Computed values

FeLa2LiO6 [R-3, rhombohedral], -1% biaxial strain in the (11-20) plane by r2SCAN+rVV10 (remark: not the ground state) -> total magnetic moment per atom 0.3 μB per atom
FeY6As2 [P-62m, hexagonal] by MACE-MPA-0 (machine-learned potential) -> c44 41.47 GPa, Poisson's ratio (Voigt–Reuss–Hill average) 0.295, speed of sound (longitudinal, polycrystalline) 4.598 km s⁻¹, polycrystalline shear wave velocity 2.478 km s⁻¹, Debye temperature from elastic constants 284.0 K
NbNi7 [Fm-3m] by LDA (remark: doubtful: it includes the strain energy of another functional's geometry) -> heat of formation -0.1 eV/atom
AlCdZnRh4Ti [P4mm, tetragonal], +2% uniaxial strain along [001] by r2SCAN -> average volume per atom 14 Å³/atom
CuRu4Ni3 [P2/m] by vdW-DF3-opt2 (remark: doubtful: the average over energy may be far from the value at the Fermi level itself, and can even change the other way) -> density of electronic states g(E) within roughly 0.2 eV on either side of the Fermi level 1.312 states/eV per atom
Au4Pd3Sc2 [C2/m, monoclinic] by r2SCAN+SOC (remark: doubtful: it includes the strain energy of another functional's geometry) -> heat of formation -0.7 eV/atom
C8H9NOS [P-1, triclinic], at 3 GPa by GW (G0W0 from r2SCAN) -> calculated band gap 5.5 eV
Pd8SbP2 [C2/m, monoclinic], -1.5% biaxial strain in the (100) plane by r2SCAN -> longest Pd–X distance (X = first-shell neighbor) 2.485 angstrom, ε_⊥ (normal to the (100) plane) 1.633 %
InLa5Se4 [I4/m, tetragonal] by PET-OMat-S (machine-learned potential) (remark: without LO-TO splitting) -> maximum zone-center phonon frequency (no LO-TO splitting) 165 1/cm
Ag4Pd2Ti [C2/m, monoclinic], +1% uniaxial strain along [010] by EAM (force field) (remark: doubtful: it relaxed to a cell whose proportions differ from the given one's by over 8%) -> average volume per atom 16 Å³/atom
MgPb4S5 [R-3m], -1% uniaxial strain along [11-20] by HSE06 -> c 51.07 angstrom, density 6.850 g/cm3, ⟨d_NN⟩ 2.875 angstrom, minimum first-shell coordination distance d_min of Mg 2.706 angstrom, longest Mg–X distance (X = first-shell neighbor) 2.749 angstrom, avg. transverse strain ε_T 0.323 %
bismuth tungsten oxide (Bi2WO6) [Aea2, orthorhombic], -3% biaxial strain in the (001) plane by HSE06 -> calculated E_g^dir 3.329 eV, energy difference ΔE with respect to the unstrained lattice 15.36 meV atom⁻¹, average in-plane stress (σ_xx + σ_yy)/2 (tensile > 0) -6.066 GPa
NiPtIr12 [P-1], on the lattice of NiPtCu12 by HSE06 -> calculated band gap 0.0 eV
GaCe [Cmcm, orthorhombic] by AM05 -> density of electronic states g(E) within roughly 0.2 eV on either side of the Fermi level 3.583 states/eV per atom, ⟨v_F⟩ 0.720 10⁵ m/s, spin polarization near E_F 67.36 %, highest spin magnetic moment among all atomic sites 0.660 μ_B
Ge2CdS2Te [P-3m1] by r2SCAN -> heat of formation -0.2 eV/atom
Ti4Sn3SrO12 [Amm2, orthorhombic], -1.5% uniaxial strain along [010], other dimensions held by PBEsol (remark: doubtful) -> hole conductivity effective mass (directional harmonic mean) 0.716 m_0
Hf2CaBa3O8 [P-3m1, trigonal] by GW (G0W0 from HSE06) -> calculated band gap 5.8 eV
silicon(IV) selenide (SiSe2) [Ibam, orthorhombic] by rev-vdW-DF2 (remark: doubtful: it relaxed to a cell whose proportions differ from the given one's by over 8%) -> average volume per atom 28 Å³/atom; vs measured: volume 28.25 Å³/atom (diffraction)
Re2Mo2SSe7 [Cm, monoclinic] by r2SCAN+D3(BJ) -> minimum first-shell coordination distance d_min of S 2.347 angstrom, longest S–X distance (X = first-shell neighbor) 2.393 angstrom
Ga2ZrFe2 [I4/mmm, tetragonal] by PET-OMat-S (machine-learned potential) -> heat of formation -0.3 eV/atom
MnMg7O8 [P4/mmm, tetragonal], -0.5% uniaxial strain along [110] by PBEsol -> reflectance R at λ = 589 nm 9.358 %, RI at 589 nm 1.881, absorption index k at 589 nm 0.002, RI at 193 nm 2.005, absorption index k at 193 nm 0.490
AgKO2 [Pmmm, orthorhombic], -3% biaxial strain in the (001) plane by r2SCAN (remark: doubtful) -> hole conductivity effective mass (directional harmonic mean) 1.697 m_0
Ru2NbTa3 [Pm, monoclinic] by r2SCAN -> density of electronic states g(E) within roughly 0.4 eV on either side of the Fermi level 0.780 states/eV per atom
AuPtCa2 [Amm2, orthorhombic] by r2SCAN -> average volume per atom 24 Å³/atom
BeLiNaGeSe4 [I-4, tetragonal] by r2SCAN -> hole conductivity effective mass (directional harmonic mean) 0.645 m_0
CoSc2As [Amm2, orthorhombic] by PBEsol -> heat of formation -0.8 eV/atom
Al10MgO16 [R3m, rhombohedral] by PBEsol -> calculated E_g^dir 4.636 eV
AlSc2YN4 [Pmmm, orthorhombic] by PBEsol -> average volume per atom 11 Å³/atom
GaCo3 [Fm-3m, cubic] by LDA (remark: doubtful: it includes the strain energy of another functional's geometry) -> heat of formation -0.1 eV/atom
Pt2MoSe6 [C2/m, monoclinic] by HSE06 -> highest spin magnetic moment among all atomic sites 1.904 μ_B
Ba2AlO3Br [P4/nmm] by r2SCAN -> Debye temperature from elastic constants 284.9 K
Ruddlesden-Popper ZrBa2O4 [I4/mmm, tetragonal] by PBEsol (remark: doubtful) -> electron effective mass m* 0.52 m_0